First-principles data

We ran PBE+D3 on zinc-blende CdS in F-43m and found that its average volume per atom is 25.1 Å^3/atom. In the lab, it shows a volume of 24.81 Å³/atom (diffraction).